Zr₃Si₃N₈ (Pm); PET-MAD-S 1.6 (machine-learned potential); bulk modulus: 177 GPa
BeZnSeTe (Pmm2), +1.2% biaxial strain in the (100) plane; GW (G0W0 from PBE); calculated minimum vertical band gap: 2.200 eV
ZnReN₂ (P6₃/mmc); DFT (r2SCAN); average volume per atom: 11 Å^3/atom
Ag₆MnO₄ (P4₂/nmc); PBE+U; a-axis lattice constant: 7.621 Å; unit cell dimension c: 5.956 Å
beryllium telluride (BeTe) (F4̄3m); r2SCAN+D4; average volume per atom: 22 Å^3/atom
Na₂Mn₆AgO₁₂ (P3̄); PBE+U; total magnetic moment per atom: 1.0 μB per atom
orthorhombic PVO₄ (Cmcm), -2.4% uniaxial strain along [100]; PET-OMat-S (machine-learned potential) (remark: not the ground state); average volume per atom: 11 Å^3/atom; vs experiment: unstrained PVO4 (Cmcm): volume = 10.65 Å³/atom (diffraction)
IrCu₂In (R3m), at 2.5 GPa; DFT (LDA); electronic density of states near the Fermi level (within about 0.2 eV): 0.471 states/eV per atom
CoCuIr₄O₈ (F4̄3m); DFT (r2SCAN); largest on-site spin moment: 2.561 μB
RbC8 (P6/mmm), +1.5% biaxial strain in the (0001) plane; DFT (PBEsol); average volume per atom: 13 Å^3/atom
HfZr₂TiO₈ (Pmm2); DFT (PBEsol); a-axis lattice constant: 3.543 Å; b lattice parameter: 4.989 Å; unit cell dimension c: 7.029 Å; ρ: 7.173 g/cm³; avg. NN distance r_NN: 2.129 Å
WMn₃Zn₄ (P4/mmm); DFT (PBE); total magnetic moment per atom: 1.1 μB per atom
hexagonal boron nitride, +2% biaxial strain in the (0001) plane; GLLB-SC (remark: doubtful); direction-averaged hole mass m_h (harmonic mean): 1.084 m_0
Zr5CN4 (C2/m), +3% biaxial strain in the (001) plane, other dimensions held; DFT (PBEsol); avg. NN distance r_NN: 2.294 Å; minimum first-shell distance around Zr: 2.280 Å; maximum first-shell bond length around zirconium: 2.388 Å
Ba2MnNiO6 (P4/mmm), -1% uniaxial strain along [110]; DFT (PBE); mean transverse normal strain: 0.358 %
Mg₂Zn₂S₃Se (Amm2); DFT (PBE); average volume per atom: 22 Å^3/atom
MoSSe (P6̄m2), +1% uniaxial strain along [0001], other dimensions held; PBE+D3(BJ); lowest optical-branch frequency at the BZ center (negative for an imaginary mode): 31.67 cm-1
tungsten dioxide (WO₂) (P6₃/mmc); HSE06@PBE; calculated band gap E_g: 1.8 eV
KFeMo2O8 (P-3m1); PBE+U; total magnetic moment per atom: 0.4 μB per atom
BAlAsSb (Pmm2), +1.5% uniaxial strain along [010]; PBEsol+D3(BJ); average volume per atom: 20 Å^3/atom
B11 TiAg, +0.8% biaxial strain in the (110) plane; DFT (PBEsol); average volume per atom: 17 Å^3/atom; vs experiment: unstrained TiAg (P4/mmm): volume = 17.17 Å³/atom (diffraction)
Fe₂CuNi₅ (Pmmm); SevenNet-0 (machine-learned potential); E_f: 0.0 eV/atom
Ge₉Si₅ (R3m); GFN1-xTB (tight binding); lowest optical-branch frequency at the BZ center (negative for an imaginary mode): 34.60 cm-1
Sn₂HfRuO₆ (Fm3̄m); SevenNet-l3i5 (machine-learned potential); average volume per atom: 13 Å^3/atom